BiScO3 in C2/c, neutral O vacancy by r2SCAN -> change in total supercell magnetisation on introducing a vacancy 0.00 μB
La2 O7 Si2 in No. 12 by r2SCAN+rVV10 -> density 4.63 g/cm^3, decomposition energy ΔEd (compound minus competing phases) 77 meV/atom, atomization energy per atom 6.92 eV atom⁻¹ [lab value: La2 O7 Si2 (monoclinic, P21/c): density = 4.85 g/cm³]
Li1 O4 P1 Rb2 in No. 36 by r2SCAN -> formation energy per atom -2.46 eV atom⁻¹
Al1 In2 P3 in No. 119 by HSE06 -> calculated minimum direct band gap 2.16 eV
Si1 V1 in No. 166 by r2SCAN -> formation energy per atom 0.01 eV atom⁻¹
MgSiO3 in Pbca by r2SCAN -> formation energy per atom -3.07 eV atom⁻¹ [lab value: formation enthalpy = -1548.9 kJ/mol (enstatite, 298 K)]
rocksalt RbCl in No. 225 by HSE06 -> calculated VBM–CBM gap 6.35 eV [lab value: band gap = 8.5 eV]
K2 Mo1 S4 in No. 62 by r2SCAN -> formation energy per atom -1.12 eV atom⁻¹
Ba1 Na1 O3 Tl1 in No. 9 by r2SCAN -> hydrogenic donor ionization energy ED 12.9 meV, hydrogenic donor radius 22.4 angstrom, static dielectric constant for point-charge screening 24.9
Zr8O2N3 in C2/m by r2SCAN -> shear modulus 109 GPa, Young's modulus 274 GPa
Ba1 Mo4 O16 Sm2 in No. 15 by r2SCAN -> formation energy per atom -2.74 eV atom⁻¹
Ca2 Cu2 Hf1 S5(10-1) slab in No. 12 by r2SCAN -> adsorption energy of the undissociated H₂ molecule with the r²SCAN meta-GGA -0.16 eV
Bi4 Ho3 Pd8 in No. 225 by r2SCAN (remark: 4f moments left out) -> magnetization M 0.00 μB per atom
In1 O3 Pr1 in No. 62 by a fit to the RPA's screening (on r2SCAN's bands) -> inverse screening length 1.39 Å⁻¹
Ag2 Cd1 Sn1 Te4 in No. 82, spin-restricted by HSE06+D3 -> calculated minimum direct band gap 0.91 eV, density 6.17 g/cm^3
Hf₂AlC MAX phase(20-21) slab in No. 194 by r2SCAN -> surface energy per unit area 2.10 J/m²
Ge2 Ni1 Zr2(010) slab in No. 12, slab: large by RPBE -> RPBE adsorption energy of H -0.989 eV
chalcopyrite MgGeP₂(110) slab by the study of adsorption in HSE06 (starting from r2SCAN's structures) -> oxygen adsorption energy calculated with the HSE06 hybrid functional -0.14 eV, sulfur adsorption energy calculated with the HSE06 hybrid functional -0.50 eV, ΔΔE_ads(O − S) from HSE06 hybrid DFT 0.36 eV
tetradymite-type Sb₂Te₂Se by r2SCAN+rVV10 -> formation energy per atom -0.20 eV atom⁻¹
CaSnO3 in R-3 by r2SCAN -> magnetization M 0.00 μB per atom
Co2 La4 Sn5 in No. 38 by r2SCAN -> magnetization M 0.00 μB per atom
ordered Ga₀.₅Al₀.₅N in No. 26 by DD-RSH-CAM -> calculated Eg (DD-RSH-CAM) 5.03 eV
Au7Hg in Fm-3m by r2SCAN+rVV10 -> density 18.59 g/cm^3, decomposition energy ΔEd (compound minus competing phases) 16 meV/atom, atomization energy per atom 3.42 eV atom⁻¹, DOS(EF) 0.31 per eV per atom
Au5 Sr7 in No. 12 by r2SCAN -> average energy of a set of vacancies 0.91 eV
Nb2NiP in P21/m, (100) surface, no spin by r2SCAN -> surface energy per unit area 2.31 J/m²
Al6 Co5(001) slab in No. 71 by the study of adsorption in BEEF-vdW (on RPBE's structures) -> σ_BEEF-vdW(ΔE_ads(H)) 0.08 eV, σ_BEEF-vdW(ΔE_ads(S)) 0.15 eV, BEEF-vdW error estimate for the adsorption energy of hydrogen relative to that of sulfur 0.13 eV
Ag1 Cu2 Ge1 Te4 in No. 121 by r2SCAN+rVV10 -> formation energy per atom -0.09 eV atom⁻¹
F6 Sr1 Zr1 in No. 67 by HSE06 -> calculated VBM–CBM gap 8.72 eV
Fe3 Hf1 in No. 194 by r2SCAN -> largest atomic magnetic moment 2.64 μB, magnetic polarization J 1.27 T, absolute spin polarisation at the Fermi level 2 %, min(E_non-FM) − EFM 80 meV per magnetic atom
1T-HfTe₂(0001) slab by r2SCAN -> work function Φ 4.81 eV
Cu1 In1 Mg1(110) slab in No. 216 by r2SCAN+rVV10 -> surface energy per unit area 1.08 J/m²
Na1 O4 Sc1 Ti1 in No. 26 by the study of doping limits (r2SCAN+rVV10, against HSE06's band edges) -> n-type pinning energy below the CBM 0.43 eV, p-type Fermi-level pinning energy above the valence-band maximum 2.25 eV, lower of the n-type and p-type doping limits 0.43 eV